| formula | symmetry | system | measured | method | remark | result |
|---|---|---|---|---|---|---|
| niobium chromium ruthenium boride NbCr2Ru3B3 | Pmma | - | - | DFT (PBE) | - | largest local spin magnetic moment μ_spin 0.230 Bohr magnetons |
| MnSiO4 | Cmmm | - | - | DFT (PBE) | - | largest local spin magnetic moment μ_spin 2.563 Bohr magnetons |
| Y2V2O7 | Fd-3m | - | - | r2SCAN meta-GGA | - | largest local spin magnetic moment μ_spin 1.030 Bohr magnetons |
| nickel hexathiohypodiphosphate | C2/m | - | ordered moment 1.05 μB (for Ni, by neutron diffraction) | r2SCAN meta-GGA | - | largest local spin magnetic moment μ_spin 1.330 Bohr magnetons |
| lithium manganese iron fluoride Li2MnFeF7 | Imm2 | - | - | r2SCAN meta-GGA | - | largest local spin magnetic moment μ_spin 4.530 Bohr magnetons |
| dirubidium hexafluoromanganate | Fm-3m | (111)-plane biaxial strain: +0.8% | - | optB88-vdW+U | - | largest local spin magnetic moment μ_spin 2.904 Bohr magnetons |
| chromium(III) nitride | I4/mmm | - | CrN (NaCl type): ordered moment 2.4 μB (for Cr, low temperature, neutron diffraction) | r2SCAN meta-GGA | - | largest local spin magnetic moment μ_spin 2.322 Bohr magnetons |
| lithium manganese vanadium oxide Li2MnV3O8 | R-3m | at 2 GPa | - | DFT (PBE) | doubtful | largest local spin magnetic moment μ_spin 2.847 Bohr magnetons |
| europous carbonate | R3m | at 12 GPa | - | LAK | - | largest local spin magnetic moment μ_spin 6.490 Bohr magnetons |
| lanthanum aluminum iron oxide La4Al3FeO12 | Im-3m | (001)-plane biaxial strain: +1.2% | - | DFT (PBEsol) | - | largest local spin magnetic moment μ_spin 3.912 Bohr magnetons |
| barium lanthanum ruthenium oxide Ba2LaRuO6 | P-1 | +2% [100] uniaxial strain | unstrained Ba2LaRuO6 (P-1): ordered moment 1.96 μB (powder, for Ru, neutron diffraction) | WC | - | largest local spin magnetic moment μ_spin 1.861 Bohr magnetons |
| YbMn2Sb2 | P-3m1 | -3% biaxial strain in the (0001) plane, other dimensions held | unstrained YbMn2Sb2 (trigonal CaAl2Si2-type, P-3m1): ordered moment 3.6 μB (for Mn, neutron diffraction) | DFT (PBEsol) | 4f moments left out | largest local spin magnetic moment μ_spin 3.466 Bohr magnetons; E_strained − E_unstrained 16.03 meV per atom; average in-plane stress (tensile positive) -3.605 GPa |